{"formula": "HfMoS5", "sg": "Pm", "case": "at 2.5 gigapascals", "xc": "DFT (r2SCAN)", "calculated E_gap [eV]": 0.00}
{"formula": "NiSe", "sg": "P42/mmc", "xc": "DFT-PBEsol", "N(E) within ~0.2 eV of EF [states/eV per atom]": 0.404, "mean Fermi velocity ⟨vF⟩ [10⁵ m/s]": 2.490}
{"formula": "Al7GaP4As4", "sg": "Pmm2", "xc": "DFT-PBE", "formation energy from the elements [eV/atom]": -0.53}
{"formula": "BaAl2SnO6", "sg": "R32", "xc": "DFT-PBE", "me* [m_0]": 0.18}
{"formula": "YScGaN3", "sg": "P3m1", "xc": "DFT-PBE", "me* [m_0]": 0.38}
{"formula": "zinc-blende mercury selenide", "xc": "DFT-PBEsol", "incompressibility [GPa]": 52, "experimental value": "bulk modulus = 51.66 GPa (ultrasonic elastic constants)"}
{"formula": "PbZnTe2", "sg": "I4/mcm", "case": "at 2 gigapascals", "xc": "DFT-PBE", "ΔV/V0 [%]": -4.392}
{"formula": "Al2Ga4P3As3", "sg": "P1", "case": "-3% uniaxial strain along [010], other dimensions held", "xc": "r2SCAN+D3(BJ)-ATM", "calculated lowest direct bandgap [eV]": 1.882}
{"formula": "Al4TeSe2S", "sg": "P3m1", "xc": "PET-MAD-S 1.6+D3(BJ) (machine-learned potential)", "modulus of rigidity (Hill average) [GPa]": 17.84, "E_Hill [GPa]": 44.59, "second-order elastic constant C11 [GPa]": 91.84, "second-order elastic constant C12 [GPa]": 24.52, "second-order elastic constant C13 [GPa]": 10.45, "second-order elastic constant C33 [GPa]": 31.99}
{"formula": "IrCuAl4", "sg": "P4/mmm", "xc": "PW91", "N(E) within ~0.2 eV of EF [states/eV per atom]": 0.409}
{"formula": "TaWS3Se", "sg": "P3m1", "case": "-0.5% equibiaxial strain in (0001)", "xc": "PBE+D3(BJ)", "calculated E_gap [eV]": 0.00}
{"formula": "Sr2HfSnO6", "sg": "Fm-3m", "case": "at 6 GPa", "xc": "DFT (r2SCAN)", "V/N [A^3/atom]": 13.2}
{"formula": "PbSc2ZrO6", "sg": "I-42m", "xc": "DFT-PBEsol", "formation energy from the elements [eV/atom]": -2.89}
{"formula": "AuCuSn2", "sg": "P3m1", "xc": "DFT (LDA)", "V/N [A^3/atom]": 19.9}
{"formula": "ReO3-type tungsten trioxide", "case": "+1% uniaxial deformation along [001]", "xc": "HSE06@PBE", "calculated E_gap [eV]": 2.13, "experimental value": "unstrained WO3 (P21/c): band gap = 2.8 eV (approximate)"}
{"formula": "SnSiSSe3", "case": "freestanding sheet", "xc": "DFT (r2SCAN)", "average nearest-neighbor distance [Å]": 2.481, "thickness between the outermost atoms [Å]": 3.081, "cell parameter a [Å]": 3.606, "b [Å]": 6.318, "average distance from the Si site to its 6 nearest neighbors [Å]": 2.470}
{"formula": "InAl2GaPAs3", "sg": "Pm", "case": "+1% equibiaxial strain in (001)", "xc": "DFT-PBE", "energy relative to the unstrained structure [meV atom⁻¹]": 2.008, "average in-plane stress (tensile positive) [GPa]": 1.311}
{"formula": "In5GaPBi5", "sg": "Pmm2", "xc": "PBE+D3", "remark": "doubtful: the average over energy may be far from the value at the Fermi level itself, and can even change the other way", "N(E) within ~0.4 eV of EF [states/eV per atom]": 0.314}
{"formula": "fcc iridium", "xc": "DFT-PBEsol", "incompressibility [GPa]": 391, "experimental value": "bulk modulus = 355 GPa (fcc, 300 K)"}
{"formula": "TiMo2SnS8", "sg": "C2/m", "xc": "DFT (r2SCAN)", "V/N [A^3/atom]": 20.6}
{"formula": "Fe3CoNi8", "sg": "P2/m", "case": "+2.25% uniaxial deformation along [001]", "xc": "DFT (LDA)", "N(E) within ~0.4 eV of EF [states/eV per atom]": 0.835, "spin polarization near the Fermi level [%]": -58.61, "maximum atom-resolved spin moment [Bohr magnetons]": 3.027}
{"formula": "La2Mn3Ir3Ge4", "sg": "P2/m", "case": "+0.75% equibiaxial strain in (001)", "xc": "MACE-MPA-0 (machine-learned potential)", "energy relative to the unstrained structure [meV atom⁻¹]": 1.088, "average in-plane stress (tensile positive) [GPa]": 1.298}
{"formula": "betaII-lithium orthovanadate", "case": "+1.6% uniaxial deformation along [010]", "xc": "DFT-PBE", "maximum distance from V to its first-shell neighbors [Å]": 1.734, "average Poisson strain [%]": -0.461}
{"formula": "Nb3W2Mo", "sg": "P3m1", "xc": "DFT-PBE", "N(E) within ~0.2 eV of EF [states/eV per atom]": 0.649}